HgGeSe (P3m1) was studied in DFT (PBEsol), where its a equals 3.822 Å, its length of lattice vector c equals 5.486 Å, its crystal density equals 8.428 g cm⁻³, its average nearest-neighbor distance ⟨dNN⟩ equals 2.731 Å and its minimum atomic pair distance r_min equals 2.635 Å. Sr₂MgRh₄Ge₃ (C222) was studied in r2SCAN meta-GGA, where its a equals 6.005 Å, its lattice parameter b equals 6.007 Å and its length of lattice vector c equals 10.50 Å. A substitutional indium impurity at the magnesium site in MgO₂ (Pa3̄) (12.5% In-doped) was studied in r2SCAN meta-GGA, where its a equals 4.903 Å, its average bond length at the dopant site (6 nearest neighbors) equals 2.173 Å and its ΔV/V (per-atom volumes) equals 4.352 %. K₄OBr₂ (I4/mmm) was studied in DFT (PBEsol), where its a equals 5.129 Å, its length of lattice vector c equals 16.39 Å, its crystal density equals 2.560 g cm⁻³, its average nearest-neighbor distance ⟨dNN⟩ equals 2.763 Å and its average distance from K to the nearest atom equals 2.551 Å. Experiment gives it a = 5.145, c = 16.527 Å (anti-K2NiF4 type). A substitutional bromine impurity at the oxygen site in ferroelectric LiNbO₃ (1 in every 24 substituted) was studied in r2SCAN meta-GGA, where its a equals 5.310 Å, its length of lattice vector c equals 14.13 Å, its average bond length at the dopant site (4 nearest neighbors) equals 2.529 Å and its ΔV/V (per-atom volumes) equals 5.777 %. Within DFT (PBEsol), Na₂Mn₃Cl₈ (R3̄m) is found to have an a of 7.344 Å and a length of lattice vector c of 19.49 Å. Measurements on it find a = 7.456, c = 19.591 Å (powder, 300 K, X-ray and neutron diffraction). Within r2SCAN meta-GGA, a substitutional tin impurity at the gallium site (site 2 of 3) in La₂CuGa₄Al₃ (C222) (1 in every 12 substituted) is found to have an a of 6.171 Å, a lattice parameter b of 6.226 Å, a length of lattice vector c of 10.54 Å, an average bond length at the dopant site (4 nearest neighbors) of 2.721 Å and a ΔV/V (per-atom volumes) of 1.766 %. Within r2SCAN meta-GGA, N substituting for O in Mg2HfO4 (Fd-3m) (12.5% N) is found to have an a of 8.634 Å, an average bond length at the dopant site (4 nearest neighbors) of 2.133 Å and a ΔV/V (per-atom volumes) of 1.781 %. Within r2SCAN meta-GGA, Mo substituting for Nb in Cr2Ti3NbN6 (P3m1) (1 in 4) is found to have an a of 3.001 Å, a length of lattice vector c of 14.62 Å, an average bond length at the dopant site (6 nearest neighbors) of 2.215 Å and a ΔV/V (per-atom volumes) of -0.175 %. Within r2SCAN meta-GGA, a substitutional copper impurity at the nickel site in NiP₂ (Pnnm) (1 in every 8 substituted) is found to have an a of 4.373 Å, a lattice parameter b of 5.474 Å, a length of lattice vector c of 3.487 Å, an average bond length at the dopant site (6 nearest neighbors) of 2.326 Å and a ΔV/V (per-atom volumes) of 1.417 %. Ba₃Al₄ (Immm) was studied in DFT (PBEsol), where its a equals 4.565 Å, its lattice parameter b equals 5.083 Å, its length of lattice vector c equals 20.36 Å, its crystal density equals 3.655 g cm⁻³, its average nearest-neighbor distance ⟨dNN⟩ equals 3.031 Å and its minimum atomic pair distance r_min equals 2.631 Å. A substitutional iron impurity at the palladium site in PdSiS₃ (C2/m) (1 in every 6 substituted) was studied in r²SCAN+rVV10 (remark: doubtful), where its a equals 13.76 Å, its length of lattice vector c equals 9.103 Å, its average bond length at the dopant site (4 nearest neighbors) equals 2.398 Å and its ΔV/V (per-atom volumes) equals 0.578 %. A substitutional aluminum impurity at the germanium site (site 3 of 10) in Ge₁₀Si₅C (Pm) (1 in every 20 substituted) was studied in r2SCAN meta-GGA, where its a equals 6.679 Å, its lattice parameter b equals 3.814 Å, its length of lattice vector c equals 12.78 Å, its mean separation between the doped site and its nearest neighbour (NN) equals 2.016 Å and its ΔV/V (per-atom volumes) equals 0.037 %. Within r2SCAN meta-GGA, a substitutional zinc impurity at the aluminum site in BeAl₂SiN₄ (I4̄2m) (1 in every 16 substituted) is found to have an a of 4.217 Å, a length of lattice vector c of 8.491 Å, an average bond length at the dopant site (4 nearest neighbors) of 1.973 Å and a ΔV/V (per-atom volumes) of 0.372 %. Within r2SCAN meta-GGA, S (P3₂21) is found to have an a of 4.660 Å and a length of lattice vector c of 4.393 Å. A substitutional tin impurity at the aluminum site (6-fold site) in Cu₂Al₃ (P3̄m1) (1 in every 18 substituted) was studied in r2SCAN meta-GGA, where its a equals 4.136 Å, its length of lattice vector c equals 5.021 Å, its average bond length at the dopant site (6 nearest neighbors) equals 2.610 Å and its ΔV/V (per-atom volumes) equals 2.327 %. Within r2SCAN meta-GGA, a substitutional calcium impurity at the barium site in BaB₆ (Pm3̄m) (1 in every 8 substituted) is found to have an a of 4.252 Å, an average bond length at the dopant site (24 nearest neighbors) of 3.115 Å and a ΔV/V (per-atom volumes) of -1.061 %. Within DFT (PBEsol), CuAl₂O₄ (I4₁/amd) is found to have an a of 5.717 Å and a length of lattice vector c of 8.081 Å. Within DFT (PBEsol), TmAl2 (Fd-3m) is found to have an a of 7.780 Å. Measurements on TmAl2 (Fd-3m) find a = 7.78 Å (powder). Within r²SCAN+D3(BJ), Ta₂W₂S₇Se (Cm) is found to have an a of 15.50 Å, a lattice parameter b of 3.259 Å and a length of lattice vector c of 11.30 Å. A substitutional mercury impurity at the zinc site (site 1 of 2) in HfAu₅Zn₄ (P4/mmm) (1 in every 16 substituted) was studied in r2SCAN meta-GGA, where its a equals 3.167 Å, its length of lattice vector c equals 16.49 Å, its average bond length at the dopant site (8 nearest neighbors) equals 2.882 Å and its ΔV/V (per-atom volumes) equals 1.401 %. Within r2SCAN meta-GGA, La₄Rh (I4₁/amd) is found to have an a of 8.879 Å and a length of lattice vector c of 8.794 Å. Within HSE06 hybrid DFT, Pb₄STe₃ (P4/mmm) is found to have an a of 4.534 Å, a length of lattice vector c of 12.74 Å, a crystal density of 7.887 g cm⁻³, an average nearest-neighbor distance ⟨dNN⟩ of 3.113 Å and an average nearest-neighbor distance around Te (CN = 6) of 3.221 Å. A substitutional arsenic impurity at the silicon site (site 2 of 2) in TiRu₅Si₄ (P4/mmm) (1 in every 16 substituted) was studied in r2SCAN meta-GGA, where its a equals 2.954 Å, its length of lattice vector c equals 14.73 Å, its average bond length at the dopant site (8 nearest neighbors) equals 2.569 Å and its ΔV/V (per-atom volumes) equals 0.769 %. Within r2SCAN meta-GGA, MnFeCo₂Ni₄ (P4̄m2) is found to have an a of 3.560 Å and a length of lattice vector c of 6.984 Å. Within r2SCAN meta-GGA, a substitutional niobium impurity at the tantalum site (12-fold site) in Ta₃B₄ (Immm) (1 in every 15 substituted) is found to have an a of 3.135 Å, a lattice parameter b of 3.287 Å, a length of lattice vector c of 14.01 Å, an average bond length at the dopant site (12 nearest neighbors) of 2.463 Å and a ΔV/V (per-atom volumes) of 0.106 %. Within r2SCAN meta-GGA, a substitutional aluminum impurity at the zinc site in Mg₃Cd₃Zn₂O₈ (C2/m) (1 in every 4 substituted) is found to have an a of 20.48 Å, a lattice parameter b of 3.078 Å, a length of lattice vector c of 5.560 Å, an average bond length at the dopant site (6 nearest neighbors) of 1.996 Å and a ΔV/V (per-atom volumes) of 0.556 %. A substitutional lead impurity at the indium site in MnRh₂In (P4/mmm) ((001)-oriented, in-plane biaxial strain of -1%, 1 of 8 sites doped) was studied in DFT (PBEsol), where its a equals 3.059 Å, its length of lattice vector c equals 6.304 Å, its average bond length at the dopant site (14 nearest neighbors) equals 2.909 Å and its ΔV/V (per-atom volumes) equals 0.532 %. MgZrNi2Bi2 (I-42d) was studied in r2SCAN meta-GGA, where its a equals 6.219 Å, its length of lattice vector c equals 12.43 Å, its crystal density equals 8.991 g cm⁻³, its average nearest-neighbor distance ⟨dNN⟩ equals 2.671 Å and its minimum atomic pair distance r_min equals 2.639 Å. Within r2SCAN meta-GGA, Zn substituting for Mn in hexagonal MnCoGe (P63/mmc) (1 in 12) is found to have an a of 4.069 Å, a length of lattice vector c of 5.313 Å, an average bond length at the dopant site (14 nearest neighbors) of 2.692 Å and a ΔV/V (per-atom volumes) of -0.198 %. A substitutional lead impurity at the palladium site (site 2 of 2) in TiAl3-type Pd₃In (1 in every 24 substituted) was studied in r2SCAN meta-GGA, where its a equals 4.085 Å, its length of lattice vector c equals 7.828 Å, its average bond length at the dopant site (12 nearest neighbors) equals 2.907 Å and its ΔV/V (per-atom volumes) equals 2.185 %. A substitutional carbon impurity at the oxygen site (next to 1 Nb) in KNbO₃ (P4mm) (1 in every 18 substituted) was studied in DFT (PBEsol) (remark: doubtful: the cells may differ in a second way, such as a distortion that only some of them made, so their differences needn't come from the stated change), where its a equals 4.031 Å, its length of lattice vector c equals 4.022 Å, its mean separation between the doped site and its nearest neighbour (NN) equals 2.139 Å and its ΔV/V (per-atom volumes) equals 1.999 %.